First-principles data

Within PW91, TiTaC2 [P4/mmm] is found to have a formation energy per atom of -0.85 eV per atom.

InGaAs2 [P4/mmm] was studied in SCAN (remark: doubtful: it includes the strain energy of another functional's geometry), where its formation energy per atom equals 0.19 eV per atom.

Within DFT-PBEsol, TaSiGe2 [P-4m2] is found to have a formation energy per atom of 0.71 eV per atom.

Within MACE-MPA-0 (machine-learned potential), Cd7MgO8 [Pm] is found to have a formation energy per atom of -1.33 eV per atom.

Within PBE+U, Co6CrO8 [P-1] is found to have a formation energy per atom of -1.40 eV per atom.

Within PET-OMat-S (machine-learned potential), PbCuGd [P6_3/mmc] is found to have a formation energy per atom of -0.36 eV per atom.

Hf2LaNaSe6 [Amm2] was studied in DFT-PBE, where its formation energy per atom equals -1.30 eV per atom.

Within SevenNet-0 (machine-learned potential), Ge2ZrTiO6 [P4/mmm] is found to have a formation energy per atom of -1.96 eV per atom.

Cu3Ag2Se4 [P-43m] was studied in PBEsol+D3(BJ) (remark: doubtful: it includes the strain energy of another functional's geometry), where its formation energy per atom equals 0.14 eV per atom.

LiCoPO4 [I-4] was studied in revPBE (remark: doubtful: it includes the strain energy of another functional's geometry), where its formation energy per atom equals -1.78 eV per atom.

Li2S3 [Cmc2_1] was studied in DFT-r2SCAN, where its formation energy per atom equals -0.84 eV per atom.

RuNi [P4/mmm] was studied in PET-OMat-S (machine-learned potential), where its formation energy per atom equals 0.17 eV per atom.

CoTl3 [P42/mnm] was studied in DFT-PBE (remark: doubtful: it includes the strain energy of another functional's geometry), where its formation energy per atom equals 0.33 eV per atom.

Mg2Bi [P6/mmm] was studied in DFT (LDA), where its formation energy per atom equals 0.02 eV per atom.

Hg3S2Se [Cm] was studied in revPBE, where its formation energy per atom equals -0.33 eV per atom.

Ti3Ta5C4 [P3m1] was studied in SCAN (remark: doubtful: it includes the strain energy of another functional's geometry), where its formation energy per atom equals -0.57 eV per atom.

Mo4S2Se3Te3 [P3m1] was studied in MACE-MPA-0 (machine-learned potential) (remark: doubtful: it includes the strain energy of another functional's geometry), where its formation energy per atom equals -0.50 eV per atom.

CoPtGeSi [Pmn2_1] was studied in DFT (LDA), where its formation energy per atom equals -0.49 eV per atom.

Within r2SCAN+rVV10, VZrHfN3 [P3m1] (remark: doubtful: it includes the strain energy of another functional's geometry) is found to have a formation energy per atom of -1.76 eV per atom.

Al6Te2Se3S [Cm] was studied in PBE+D3(BJ), where its formation energy per atom equals -0.55 eV per atom.

Within r2SCAN+D4, Ga5In3Se6S2 [P3m1] (remark: doubtful: it includes the strain energy of another functional's geometry) is found to have a formation energy per atom of -0.67 eV per atom.

Within SevenNet-0 (machine-learned potential), AlNi4As3 [P-3m1] (25% unlike-species pairs, P-3m1 ordering) is found to have a formation energy per atom of -0.35 eV per atom.

ErLaPAs [R3m] was studied in DFT-PBE, where its formation energy per atom equals -1.51 eV per atom.

Within revTPSS, ScInAl2N4 [I-4] (remark: doubtful: it includes the strain energy of another functional's geometry) is found to have a formation energy per atom of -1.05 eV per atom.

Al5N2P2As [I-4m2] was studied in DFT-PBEsol, where its formation energy per atom equals -0.64 eV per atom.

AlSc3YN5 [Cm] was studied in PET-OMAD-S (machine-learned potential), where its formation energy per atom equals -1.79 eV per atom.

Within DFT-r2SCAN, Ti3HfSi8 [Amm2] is found to have a formation energy per atom of -0.54 eV per atom.

HfN [P6_3/mmc] was studied in DFT-PBEsol (remark: doubtful: it includes the strain energy of another functional's geometry), where its formation energy per atom equals -2.14 eV per atom. In the lab, HfN (Fm-3m) shows a formation enthalpy of -373.6 kJ/mol, or -1.936 eV/atom (298 K, Kubaschewski thermochemical tables).

Within DFT-PBEsol, MoWNbC3 [P-6m2] (0% unlike-species pairs, P-6m2 ordering) is found to have a formation energy per atom of -0.22 eV per atom.

Within DFT-PBEsol, PdSi4 [Ccce] is found to have a formation energy per atom of -0.10 eV per atom.

Within DFT-PBE, Ni2GeSi [Pmc2_1] (remark: doubtful: it includes the strain energy of another functional's geometry) is found to have a formation energy per atom of -0.38 eV per atom.

Al4ZnMgTe8 [F-43m] was studied in DFT-PBEsol, where its formation energy per atom equals -0.43 eV per atom.